Crystal; Symmetry; Case; experiment; Method; Remark; Calculated minimum direct band gap [eV]
Cu2O; Pn-3m; +3% shear strain between [001] and [110]; unstrained Cu2O (cuprite, Pn-3m): band gap 2.06 eV; r²SCAN+D4; -; 0.667
P₂S₂Se; -; 2D sheet, at the lattice parameters of As₂SeS₂; -; HSE06; -; 3.307
In₃SSe₂; -; 2D sheet; -; HSE06@PBE; -; 2.378
ScAuGe; F-43m; -; -; HSE06; -; 1.070
trigonal Cd₂SeTe; P3m1, No. 156; -; -; GW (G₀W₀@PBEsol); -; 0.771
antiperovskite BiCa₃N; Pm3̄m, No. 221; -; -; revTPSS; -; 0.374
orthorhombic tin(II) oxide (SnO); Pmn2₁, No. 31; -; SnO (P4/nmm): smallest direct gap 2.27 eV; HSE03; -; 2.575
tetragonal Al₅AsP₄; I4̄, No. 82; -3% biaxial (001) strain at constant perpendicular cell length; -; HSE06@PBE; -; 2.408
orthorhombic Ba₂O₃Pd; Immm, No. 71; +3% biaxial (001) strain at constant perpendicular cell length; -; TPSS; doubtful: the gap is so narrow that the bands may be crossed or inverted; 0.310
beta-indium(II) selenide; -; under an applied pressure of 2 GPa; InSe (P63/mmc): band gap 1.34 eV (as the energy of the lowest free exciton, at 17 K, by optical absorption, on a single crystal); HSE06; -; 1.183
trigonal AgAsSe₂; P3m1, No. 156; -; AgAsSe2 (rocksalt (B1), Fm-3m): band gap 0.9 eV; HSE06@PBE; -; 0.765
monoclinic Al₅Ga₃N₈; Cm, No. 8; under biaxial strain of -0.5% in the (001) plane; -; MS2; -; 3.542
Ga2SeS; P-3m1; -; -; GW (G₀W₀@PBE); -; 2.210
monoclinic O₄SiSn; P2, No. 3; -; -; PBE+D3(BJ); -; 2.627
rhombohedral AlInPSb; R3m, No. 160; under an applied pressure of 3 GPa; -; PBE; -; 0.340
orthorhombic Br₅ClCsPdRb; Imm2, No. 44; -; -; PBEsol; -; 0.538
monoclinic AlInN₄Sc₂; P2/m, No. 10; +2.25% uniaxial strain parallel to [001]; -; LDA; -; 1.371
zinc-blende GeSi; F4̄3m, No. 216; under biaxial strain of +0.75% in the (001) plane; -; GW (G₀W₀@PBE); -; 1.970
monoclinic CdIn₂Mg₂O₈Si; Cm, No. 8; under biaxial strain of +0.8% in the (001) plane; -; r2SCAN; -; 1.969
triclinic Ge₂O₈SiSn; P1̄, No. 2; under biaxial strain of +2% in the (001) plane; -; r²SCAN+rVV10; -; 2.288
trigonal Cd₃HgS₃Se; P3m1, No. 156; at the lattice parameters of HgZn₃S₃Se; -; PBE0@PBE; -; 2.283
PbSnPBi; R3m; -; -; PBEsol0; -; 1.011
orthorhombic lanthanum aluminium oxide (LaAlO₃); Imma, No. 74; -; LaAlO3 (R-3c): band gap 5.6 eV (single crystal, optical measurement); PBE+D3; -; 3.781
CaF2; Fm-3m; -3% biaxial strain in the (001) plane, other dimensions held; unstrained CaF2 (Fm-3m): smallest direct gap 12.1 eV (far-UV reflectance); r2SCAN; -; 8.595
rock-salt gallium mononitride; Fm3̄m, No. 225; -; GaN (hexagonal, P63mc): band gap 3.44 eV (298 K); HSE06; -; 4.116
Cd₂Cl₃I₅Mg₂; -; 2D sheet, isotropic in-plane strain of +4%; -; HSE06; -; 3.470
orthorhombic O₅SbTa; Cmmm, No. 65; -; -; HSE06@PBE; -; 1.896
orthorhombic ClLiO₂S₂; Imm2, No. 44; -; -; HSE06@PBE; -; 3.498
trigonal Mo₂SSe₂Te; P3m1, No. 156; -0.75% uniaxial strain parallel to [0001]; -; B3LYP; -; 1.617
Al3GaP4; P-43m; -1.6% biaxial strain in the (111) plane; -; HSE06@PBE; -; 2.170
tetragonal Ca₂InO₆Ta; I4/m, No. 87; at the lattice parameters of Sr₂InTaO₆; -; HSE06@PBE; -; 5.540
rhombohedral lanthanum iron oxide; -; under an applied pressure of 6 GPa; -; PBEsol; -; 0.320